First-principles data

According to DFT (r2SCAN), Ge substituting for Ga in GaAl2P3 (P31m) (1 in 6) has a cell parameter a of 6.699 Å, a c of 6.341 Å, an average distance from the impurity site to the 4 nearest atoms of 2.409 Å and a relative change in mean atomic volume of 0.292 %.
At the DFT (r2SCAN) level, AlIn$_3$P$_3$As (Amm2, #38) shows a cell parameter a of 4.129 Å, a cell length b of 8.265 Å, a c of 11.70 Å, a mass per unit volume of 4.487 g/cm3, an average distance from each atom to its closest neighbor of 2.491 Å and an average distance from P to its 4 nearest neighbors of 2.519 Å.
According to DFT (r2SCAN), intermetallic Mg$_{13}$Mn (C2/m, #12) (remark: not the ground state) has a cell parameter a of 12.61 Å, a cell length b of 8.707 Å, a c of 5.735 Å, a mass per unit volume of 1.994 g/cm3, an average distance from each atom to its closest neighbor of 2.948 Å and an angle β between the conventional lattice vectors a and c of 101.1 °.
According to DFT (r2SCAN), wurtzite-stannite CdCu$_2$GeS$_4$ has a cell parameter a of 7.700 Å, a cell length b of 6.536 Å and a c of 6.292 Å. When it is measured, a = 7.705 Å (powder X-ray diffraction, on the paper's own axes).
At the DFT (r2SCAN) level, a Sr substitutional on Y (Sr$_{\mathrm{Y}}$) (14-fold site) in intermetallic Y$_3$ZrRh$_4$ (P4/mmm, #123) (1/12 substitution) shows a cell parameter a of 3.353 Å, a c of 13.92 Å, an average distance from the impurity site to the 14 nearest atoms of 3.227 Å and a relative change in mean atomic volume of 0.775 %.
At the DFT (r2SCAN) level, a P substitutional on N (P$_{\mathrm{N}}$) (site 1 of 3) in Nb$_4$Ta$_2$CN$_5$ (P$\bar{6}$m2, #187) (1/20 substitution) shows a cell parameter a of 2.984 Å, a c of 17.36 Å, an average distance from the impurity site to the 6 nearest atoms of 2.355 Å and a relative change in mean atomic volume of 2.047 %.
According to DFT (r2SCAN), intermetallic La$_3$Co$_2$In$_4$ (P3, #143) has a cell parameter a of 7.962 Å and a c of 3.922 Å.
At the DFT (r2SCAN) level, O substituting for N (site 1 of 2) in ε-Fe2N (P-31m) (1 in 9) shows a cell parameter a of 4.952 Å, a c of 4.466 Å, an average distance from the impurity site to the 6 nearest atoms of 2.075 Å and a relative change in mean atomic volume of 0.789 %.
According to r2SCAN+D3(BJ), SnHfSe$_2$Te$_2$ (P3m1, #156) has a cell parameter a of 3.912 Å and a c of 13.04 Å.
At the hybrid DFT (HSE06) level, the lanthanum tungsten oxide La$_2$WO$_6$ (P2$_1$/c, #14) shows a cell parameter a of 5.637 Å, a cell length b of 6.110 Å and a c of 9.479 Å.
According to DFT (r2SCAN), a Si substitutional on Al (Si$_{\mathrm{Al}}$) in cesium aluminum selenide CsAlSe$_2$ (Ama2, #40) (1/8 substitution) has a cell parameter a of 6.159 Å, a cell length b of 13.22 Å, a c of 7.622 Å, an average distance from the impurity site to the 4 nearest atoms of 2.450 Å and a relative change in mean atomic volume of -0.047 %.
At the DFT (r2SCAN) level, CaCr2Se4 (P2/m) shows a cell parameter a of 6.394 Å, a cell length b of 3.782 Å and a c of 6.950 Å.
According to DFT (r2SCAN), a Sr substitutional on K (Sr$_{\mathrm{K}}$) (next to 4 K, 3 Mg and 4 Sn) in intermetallic K$_4$MgCdSn$_2$ (P$\bar{6}$m2, #187) (1/16 substitution) has a cell parameter a of 5.264 Å, a c of 11.98 Å, an average distance from the impurity site to the 11 nearest atoms of 3.681 Å and a relative change in mean atomic volume of -0.619 %.
At the DFT (r2SCAN) level, an In substitutional on Cd (In$_{\mathrm{Cd}}$) in HgCd$_4$SeTe$_4$ (I$\bar{4}$, #82) (25% In substitution) shows a cell parameter a of 10.33 Å, a c of 6.577 Å, an average distance from the impurity site to the 4 nearest atoms of 2.889 Å and a relative change in mean atomic volume of 3.442 %.
At the DFT (PBEsol) level, a Pt substitutional on Ru (Pt$_{\mathrm{Ru}}$) (site 4 of 4) in intermetallic Ru$_4$Co$_7$Ni (P3m1, #156) (25% Pt substitution) (remark: doubtful) shows a cell parameter a of 2.588 Å, a c of 24.20 Å, an average distance from the impurity site to the 12 nearest atoms of 2.649 Å and a relative change in mean atomic volume of 1.731 %.
According to DFT (PBEsol), a Cr substitutional on vanadium (Cr$_{\mathrm{V}}$) in tantalum niobium vanadium carbide Ta$_6$NbVC$_4$ (P3m1, #156) (1/4 substitution) has a cell parameter a of 3.077 Å, a c of 19.41 Å, an average distance from the impurity site to the 3 nearest atoms of 2.029 Å and a relative change in mean atomic volume of -0.217 %.
According to DFT (r2SCAN), a Pt substitutional on Ag (Pt$_{\mathrm{Ag}}$) in intermetallic La$_2$AgCu$_3$Al$_4$ (P$\bar{4}$m2, #115) (1/4 substitution) has a cell parameter a of 4.302 Å, a c of 10.39 Å, an average distance from the impurity site to the 4 nearest atoms of 2.469 Å and a relative change in mean atomic volume of -0.498 %.
At the DFT (r2SCAN) level, a Zr substitutional on Y (Zr$_{\mathrm{Y}}$) in yttrium palladium germanide YPdGe$_2$ (P2$_1$/m, #11) (1/8 substitution) shows a cell parameter a of 3.966 Å, a cell length b of 4.226 Å, a c of 9.345 Å, an average distance from the impurity site to the 14 nearest atoms of 3.229 Å and a relative change in mean atomic volume of -1.296 %.
According to hybrid DFT (HSE06), the magnesium molybdenum oxide Mg$_3$MoO$_6$ (R$\bar{3}$, #148) has a cell parameter a of 8.590 Å and a c of 10.12 Å.
At the hybrid DFT (HSE06) level, Mg2C3 (Pnnm) shows a cell parameter a of 5.266 Å, a cell length b of 6.399 Å and a c of 3.720 Å. Measurements on it find a = 5.279 Å (powder X-ray diffraction, on the paper's own axes).
According to DFT (PBEsol), the samarium chromium oxide SmCrO$_4$ (I4$_1$/amd, #141) has a cell parameter a of 7.274 Å, a c of 6.297 Å, a mass per unit volume of 5.310 g/cm3, an average distance from each atom to its closest neighbor of 1.792 Å and an average distance from Cr to its 4 nearest neighbors of 1.674 Å. When SmCrO4 (I41/amd) is measured, a = 7.251, c = 6.356 Å (diffraction).
At the DFT (r2SCAN) level, intermetallic Ca$_3$Ni$_4$In$_4$ (I$\bar{4}$3m, #217) shows a cell parameter a of 7.738 Å, a mass per unit volume of 5.836 g/cm3, an average distance from each atom to its closest neighbor of 2.673 Å and a minimum nearest-neighbour distance of 2.478 Å.
According to DFT (r2SCAN), a Ni substitutional on Al (Ni$_{\mathrm{Al}}$) (11-fold site) in delta-Al$_3$Pd$_2$ (1/27 substitution) has a cell parameter a of 4.202 Å, a c of 5.174 Å, an average distance from the impurity site to the 11 nearest atoms of 2.746 Å and a relative change in mean atomic volume of -0.489 %.
At the DFT (r2SCAN) level, a Sn substitutional on Sb (Sn$_{\mathrm{Sb}}$) (site 2 of 2) in yttrium scandium antimonide Y$_5$ScSb$_6$ (C2/m, #12) (1/18 substitution) shows a cell parameter a of 7.544 Å, a cell length b of 13.07 Å, a c of 7.544 Å, an average distance from the impurity site to the 6 nearest atoms of 3.068 Å and a relative change in mean atomic volume of 0.073 %.
According to DFT (PBEsol), the neptunium chloride NpCl$_4$ (I4$_1$/amd, #141) has a cell parameter a of 8.187 Å, a c of 7.504 Å, a mass per unit volume of 5.003 g/cm3, an average distance from each atom to its closest neighbor of 2.613 Å and a minimum nearest-neighbour distance of 2.613 Å. Experimentally, it has a = 8.27, c = 7.47 Å (tetragonal) and a density of 4.92 g/cm³.
At the DFT (r2SCAN) level, Mo substituting for Nb (site 2 of 4) in TaNb7As3P5 (C2) (1 in 14) shows a cell parameter a of 10.66 Å, a cell length b of 11.52 Å, a c of 4.779 Å, an average distance from the impurity site to the 6 nearest atoms of 2.539 Å and a relative change in mean atomic volume of -0.639 %.
At the hybrid DFT (HSE06) level, a B substitutional on Al (B$_{\mathrm{Al}}$) (site 2 of 4) in indium gallium aluminum arsenide In$_3$GaAl$_4$As$_8$ (Pm, #6) (6.25% B substitution) shows a cell parameter a of 8.212 Å, a cell length b of 4.104 Å, a c of 12.32 Å, an average distance from the impurity site to the 4 nearest atoms of 2.175 Å and a relative change in mean atomic volume of -1.518 %.
According to DFT (r2SCAN), Na substituting for Ta in C15 TaV2 (Fd-3m) (1 in 8) has a cell parameter a of 7.163 Å, an average distance from the impurity site to the 16 nearest atoms of 3.098 Å and a relative change in mean atomic volume of 2.337 %.
At the DFT (r2SCAN) level, Bi substituting for Ge in HfTi2GeO8 (Pmm2) (1 in 4) shows a cell parameter a of 3.823 Å, a cell length b of 3.813 Å, a c of 10.09 Å, an average distance from the impurity site to the 6 nearest atoms of 2.195 Å and a relative change in mean atomic volume of 3.471 %.
At the DFT (r2SCAN) level, Hf substituting for Ti (next to 3 C) in Ti5Al2C2N (R-3m) (1 in 20) shows a cell parameter a of 3.055 Å, a c of 48.27 Å, an average distance from the impurity site to the 3 nearest atoms of 2.165 Å and a relative change in mean atomic volume of 1.101 %.
At the DFT (r2SCAN) level, a Ga substitutional on In (Ga$_{\mathrm{In}}$) (site 1 of 6) in In$_3$N$_2$As (P3m1, #156) (1/18 substitution) shows a cell parameter a of 3.745 Å, a c of 18.77 Å, a ⟨d$_{NN}$⟩ at the dopant site of 1.954 Å and a relative change in mean atomic volume of -1.319 %.
According to DFT (r2SCAN), an I substitutional on Te (I$_{\mathrm{Te}}$) (site 1 of 2) in Bi$_3$Sc$_8$AsTe$_4$ (R$\bar{3}$m, #166) (1/8 substitution) has a cell parameter a of 8.351 Å, a c of 20.49 Å, an average distance from the impurity site to the 6 nearest atoms of 3.335 Å and a relative change in mean atomic volume of 0.906 %.